(100)-oriented Al₂CO surface (space group Ima2, #46), film 7.9 angstroms in thickness
functional: PBE
EA: 4.54 eV

(010)-oriented TaNbO₅ surface (space group P2₁/m, #11), film 5.7 angstroms in thickness
functional: PBEsol
EA: 3.94 eV

(001)-oriented TiO₂ surface (space group Pnma, #62), film 4.5 angstroms in thickness
functional: PBEsol
EA: 4.19 eV
lab value: TiO2 (rutile, P42/mnm): electron affinity 3.9 eV (approximate)

(001)-oriented ordered Sn₀.₂₅Si₀.₇₅ surface (space group Cmcm, #63), H-terminated 4.0 Å slab
functional: LDA
EA: 3.20 eV

NaBiO2 (space group C2/c), (001) surface, 4.8 Å film
functional: HSE06@PBE
EA: 2.19 eV

(001)-oriented SnS₂ surface (space group Fd-3m, #227), film 10.4 angstroms in thickness
functional: PBEsol
EA: 5.11 eV
lab value: SnS2 (2H polytype, hexagonal layered, P-3m1): electron affinity 4.16 eV (single crystal, (001) face, 300 K, IPES and XPS secondary electron cut-off)

AlAs, (110) film, about 12 Å thick
functional: r²SCAN
EA: 4.24 eV

(010)-oriented ordered Sb₂Te₂.₅Se₀.₅ surface (space group Cm, #8), film 4.2 angstroms in thickness
functional: LDA
EA: 3.70 eV

SnPtSe3S, sheet
functional: WC
remark: doubtful
EA: 4.57 eV

(110)-oriented Li₂GeO₃ surface (space group Cmc2₁, #36), film 4.8 angstroms in thickness
functional: HSE06@PBE
EA: 2.17 eV

(110)-oriented 3C-SiC surface, H-terminated 4.6 Å slab
functional: PBEsol
EA: 2.65 eV

SnSSe (space group P3m1, #156), 2D sheet, 2L
functional: r2SCAN+rVV10
EA: 5.18 eV

(11-20)-oriented ordered LiTa₀.₅Nb₀.₅O₃ surface (space group R-3, #148), film 10.4 angstroms in thickness
functional: HSE06@PBE
remark: doubtful: the cells may differ in a second way, such as a distortion that only some of them made, so their differences needn't come from the stated change
EA: 2.89 eV

Zn2PI (space group R3m), (11-20) surface, 8.1 Å film
functional: PBE
EA: 3.45 eV

(110)-oriented Pb₃Se₂Te surface (space group I4/mmm, #139), film 12.5 angstroms in thickness
functional: PBEsol
EA: 3.74 eV

(110)-oriented InN surface (space group F-43m, #216), film 7.1 angstroms in thickness
functional: PBE
EA: 4.59 eV
lab value: InN (P63mc): electron affinity 5.7 eV